yavapaiite-type BaGe(PO4)2: theory against experiment

Volume: measured: 12.95 Å³/atom (293 K, diffraction) | calculated: CHGNet 0.3.0+D3(BJ) (machine-learned potential) 13.12 Å³/atom; DFT-PBEsol 12.99 Å³/atom; hybrid DFT (HSE06) 13.18 Å³/atom; DFT (r2SCAN) 13.04 Å³/atom; MACE-MPA-0 (machine-learned potential) 13.75 Å³/atom; r2SCAN+rVV10 12.8 Å³/atom; r2SCAN+U 13.04 Å³/atom; TM 12.83 Å³/atom; AM05 13.24 Å³/atom; DFT (LDA) 12.34 Å³/atom; HISS+SOC 13 Å³/atom; vdW-DF-cx 12.75 Å³/atom; DFT-PBE 13.57 Å³/atom; SevenNet-0 (machine-learned potential) 13.65 Å³/atom